Simulation summary

SbSe (C2/m), isolated sheet, 2 layers
functional: DFT (LDA)
E_vac − EF: 4.9 eV

Ru2CoNiAl4 (Cmmm)
functional: DFT-HSE06
remark: doubtful: it includes the strain energy of another functional's geometry
ΔH_mix relative to RuCoAl2 (P4/mmm) and RuNiAl2 (P4/mmm): -5.593 meV atom⁻¹

TaNbMo2Se8 (Cm)
functional: r2SCAN+D3(BJ)
ρ: 7.151 g/cm³
mean distance to the closest neighbouring atom: 2.548 Å
lattice constant a: 26.31 Å
b lattice parameter: 3.386 Å
c: 5.866 Å
lattice parameter β (conventional cell): 102.7 deg

SrPdAuSn2 (100) (P4/nmm), 4.7 Å film
functional: DFT-HSE06
E_vac − EF: 3.6 eV

Cu2GaAlTe4 (I-42m), point defect Cu_Al[0], 32-atom cell
functional: DFT-HSE06
calculated largest energy gap near the Fermi level: 0.835 eV
calculated energy gap between occupied and unoccupied states: 0.000 eV
lab value: Cu2GaAlTe4 (alloy, I-42d): band gap 1.42 eV (nanostructure)

Zr4GaSi (I422)
functional: DFT-PBEsol
elastic stiffness constant C33: 226.4 GPa
elastic stiffness constant C44: 101.1 GPa
Hill-averaged Poisson ratio: 0.240
aggregate compressional wave velocity VP: 5.861 km/s
S-wave velocity of the polycrystalline material: 3.426 km/s
θD from the mean sound velocity: 421.9 K

NiSeS (R-3m)
functional: rVV10
lowest ω_opt(Γ) (< 0 if imaginary): 38.93 cm⁻¹

Ga8TeSe5S2 (P1), point defect Cd_Ga (site 6 of 8), 1 in 16
functional: HSE06+D3(BJ)
remark: doubtful
net magnetic moment of the simulation cell (spin only): 0.500 Bohr magnetons
highest spin magnetic moment among all atomic sites: 0.060 Bohr magnetons

CrRu5Si4 (P4/mmm), (101) surface, 8.5 Å film
functional: DFT (LDA)
remark: not the ground state; doubtful: it includes the strain energy of another functional's geometry
γ_surf: 3.2 J/m²

Sc3Ta2NbC6, (010) film, about 14 Å thick ({11-20} on the underlying hexagonal axes), with Zr for the outermost Sc
functional: HISS
DOS within ~0.2 eV of EF: 0.163 states/eV per atom

PbSn2HgTe4 (Pmmm)
functional: SG4
calculated electronic band gap: 0.0 eV

In4PAs3 (R-3m)
functional: r2SCAN+D3(BJ)
volume: 22 Å³ per atom